Calculated properties

HfPt2Sn (Fm-3m), on the lattice of HfNi2Sn / MS2 / density of states within about 0.2 eV of the Fermi level 0.441 states/eV per atom / mean Fermi velocity 6.564 10⁵ m/s
NaCl-type indium(II) telluride, at a pressure of 4 GPa / DFT-PBEsol / density of states within about 0.2 eV of the Fermi level 0.416 states/eV per atom / mean Fermi velocity 10.99 10⁵ m/s / Drude plasma energy (mean over directions) 7.337 eV / resistivity times mean free path, ρλ (mean over directions) 11.09 10⁻¹⁶ Ω m²
Ni2CaSi2 (I4/mmm, tetragonal) / DFT-PBEsol / density of states within about 0.2 eV of the Fermi level 0.575 states/eV per atom / Drude plasma energy (mean over directions) 5.451 eV / Drude plasma energy (in the basal plane) 5.462 eV / Drude plasma energy (along c) 5.429 eV / resistivity times mean free path, ρλ (mean over directions) 9.300 10⁻¹⁶ Ω m² / resistivity times mean free path, ρλ (in the basal plane) 8.636 10⁻¹⁶ Ω m²
Cu (Fm-3m), +0.8% biaxial strain in the (001) plane / DFT-PBE / density of states within about 0.2 eV of the Fermi level 0.304 states/eV per atom / mean Fermi velocity 10.91 10⁵ m/s / Drude plasma energy (mean over directions) 8.949 eV / Drude plasma energy (in the basal plane) 8.957 eV / Drude plasma energy (along c) 8.932 eV / resistivity times mean free path, ρλ (mean over directions) 6.780 10⁻¹⁶ Ω m² [measured: unstrained Cu (Fm-3m): plasma energy = 9.04 eV (unscreened Drude value), plasma energy = 8.8 eV (Drude fit to optical data), plasma energy = 9.3 eV (bulk, Drude parameter)]
InGaSb2 (C222, orthorhombic) / DFT-PBE / density of states within about 0.2 eV of the Fermi level 0.395 states/eV per atom / mean Fermi velocity 10.58 10⁵ m/s
delta-AuSn (P63/mmc) / RPBE / density of states within about 0.2 eV of the Fermi level 0.315 states/eV per atom / mean Fermi velocity 11.54 10⁵ m/s
CuAl (Pmmn), on the lattice of AgAl / DFT-PBEsol / density of states within about 0.2 eV of the Fermi level 0.341 states/eV per atom / mean Fermi velocity 7.734 10⁵ m/s / Drude plasma energy (mean over directions) 7.009 eV / resistivity times mean free path, ρλ (mean over directions) 10.34 10⁻¹⁶ Ω m²
GaLi (Fd-3m, cubic) / optB86b-vdW (remark: doubtful) / density of states within about 0.2 eV of the Fermi level 0.129 states/eV per atom
NiAs-type scandium monotelluride, [0001] axis strained uniaxially by -2.4% / DFT-PBE / density of states within about 0.2 eV of the Fermi level 0.794 states/eV per atom / mean Fermi velocity 3.336 10⁵ m/s / energy relative to the unstrained cell 1.815 meV/atom / uniaxial stress, positive in tension -1.008 GPa
CuIr (P4/mmm, tetragonal) / DFT-PBEsol / density of states within about 0.2 eV of the Fermi level 1.495 states/eV per atom / mean Fermi velocity 3.457 10⁵ m/s / shear modulus (Hill average) 81.54 GPa / Young's modulus (Hill average) 221.4 GPa / elastic constant C11 404.8 GPa / elastic constant C12 206.3 GPa
InCu2Hf (Fm-3m, cubic) / DFT (LDA) / density of states within about 0.2 eV of the Fermi level 0.313 states/eV per atom / mean Fermi velocity 7.400 10⁵ m/s
AlInSi (F-43m, cubic) / DFT (r2SCAN) / density of states within about 0.2 eV of the Fermi level 0.229 states/eV per atom / mean Fermi velocity 9.875 10⁵ m/s